Calculated properties

With PBE, we obtain for a (110) slab of cadmium telluride (with a thickness of about 9 Å) a calculated smallest direct gap of 1.347 eV.
With PBE, we obtain for a (101) slab of Al$_2$Cu (thickness ~10 Å, Pt replacing the outermost Cu atoms) a mean distance to the nearest neighbour of 2.501 Å, a height between the outermost atoms of 8.351 Å and a distance from a replaced site to the nearest atom of the rest of the film of 2.486 Å.
Calculations on Nb$_2$CAl (R-3m) with LDA yield a density of states within about 0.4 eV of the Fermi level of 0.552 states/eV per atom.
Calculations on a neutral H interstitial in Hf3C2N (Immm) (30-atom cell, from the pure elements) with rev-vdW-DF2 (remark: doubtful: it includes the strain energy of another functional's geometry) yield a defect formation energy of 1.6 eV.
Calculations on the Si$_2$CGe (100) surface (P-4m2) (slab thickness = 12.2 Å) with PBEsol yield a density of states within about 0.2 eV of the Fermi level of 0.131 states/eV per atom.
Calculations on the ordered Cd$_{0.5}$Hg$_{0.5}$S$_{0.5}$Se$_{0.5}$ (11-20) surface (R3m) (slab thickness = 4.2 Å) with PBE+D3 yield a surface energy of 0.4 J/m2.
With revPBE+D3, we obtain for Al substituting for Zn in Hg2ZnTe3 (Cm) (1 in 5) a calculated gap between filled and empty levels of 0.000 eV.
With rev-vdW-DF2, we obtain for a 2D sheet of ordered W$_{0.25}$Mo$_{0.75}$O$_3$ (Cm) (1-layer) a hole mass (harmonic mean over directions) of 1.190 m_e.
With HSE06, we obtain for the CdMnS$_2$ (11-20) surface (R3m) (slab thickness = 4.1 Å) (remark: not the ground state) an electron affinity of 3.5 eV.
With r²SCAN+D3(BJ), we obtain for a neutral Te-on-Se antisite in PtSeTe (P3m1) (27-atom cell, from the pure elements) a defect formation energy of 0.1 eV.
Calculations on the (001) surface of perovskite BaZrS3 (Pnma) (3.5 Å film) with PBEsol yield a calculated band gap of 0.6 eV. When bulk BaZrS3 (distorted perovskite, Pnma) is measured, the band gap is 1.81 eV (ceramic, 300 K, photoluminescence).
Calculations on the (110) surface of CdCu2 (I4/mmm) (6.5 Å film) with PBE yield a surface energy of 1.0 J/m2.